First-principles data

According to GGA-PBEsol, the (110) face of La5Se4S in I4/mmm (9.0 Å film) (remark: doubtful) has an electronic DOS in a window of about ±0.2 eV centered on the Fermi energy of 0.438 states/eV per atom.

According to GGA-PBEsol, substitutional In on the Cd site (In_{Cd}) (site 1 of 2) in Zn2Cd2Se3Te in R3m (1 in 8) has a ΔE_sub of 0.79 eV.

As measured, VLaOSe2 (C2/m) has a = 11.711, b = 3.886, c = 8.436 Å (single crystal, single-crystal X-ray diffraction, on the paper's own axes). At the r²SCAN level, VLaOSe2 in C2/m shows an a-axis length of 11.75 Å, a b of 3.889 Å, a unit cell dimension c of 8.490 Å, a calculated density of 6.228 g/cc, an average nearest-neighbor distance of 2.367 Å and a β angle of the conventional unit cell of 90.09 degrees.

At the r²SCAN level, a neutral Se-on-Pd antisite defect (Se_{Pd}) in PdBa4SeI2 in P2/m (32-atom cell, from the pure elements) shows an E_form of -3.46 eV.

According to r2SCAN-L, Sn2In3PtSr3 in P-62m has an electronic DOS in a window of about ±0.4 eV centered on the Fermi energy of 0.447 states/eV per atom.

According to r²SCAN, Rh6Ta7 in R-3m has an E_f of -0.45 eV/atom.

At the r²SCAN level, substitutional Na on the Sr site (Na_{Sr}) in CaSrGe in P31m (1 in 9) shows a ΔE_sub of 1.11 eV.

In the lab, ZnSnP2 (I-42d) shows a = 5.65, c = 11.3 Å (chalcopyrite, 298 K). According to r²SCAN, chalcopyrite zinc tin phosphide in I-42d has an a-axis length of 5.652 Å and a unit cell dimension c of 11.31 Å.

According to r²SCAN, the (010) face of ZnMnF4 in P21/c (4.8 Å film) (remark: not the ground state) has a valence band maximum below the vacuum level of 6.42 eV.

According to r²SCAN, the (100) face of PdIr2Si2 in P4/mbm (10.5 Å film) has a work function Φ of 5.06 eV.

According to r²SCAN, the (10-10) face of Sn2Al3FeY3 in P-62m (6.2 Å film) has a γ_surf of 1.16 J m-2.

At the r2SCAN+SOC level, the (101) surface of Nb4SiBi2 in I4/mcm (11.1 Å film) shows an electronic DOS in a window of about ±0.2 eV centered on the Fermi energy of 0.694 states/eV per atom.

According to r²SCAN, substitutional Pt on the Mn site (Pt_{Mn}) in Ga4Mn in Im-3m (1 in 8) has an a-axis length of 5.605 Å, an average bond length at the dopant site (8 nearest neighbors) of 2.501 Å and an atomic volume change ΔΩ/Ω_0 of 1.954 %.

According to r2SCAN+D3(BJ), substitutional Ti on the Y site (Ti_{Y}) in Sc6Y2O in Fm-3m (1 in 8) has an electronic DOS in a window of about ±0.4 eV centered on the Fermi energy of 1.406 states/eV per atom.

At the r²SCAN level, a (001)-oriented film of CaLiAs (about 8 Å thick) shows a valence band maximum below the vacuum level of 2.70 eV.

At the HSE level, the (11-20) face of ZnCaSbH in R3m (8.6 Å film) shows an electron affinity (EA) of 2.78 eV.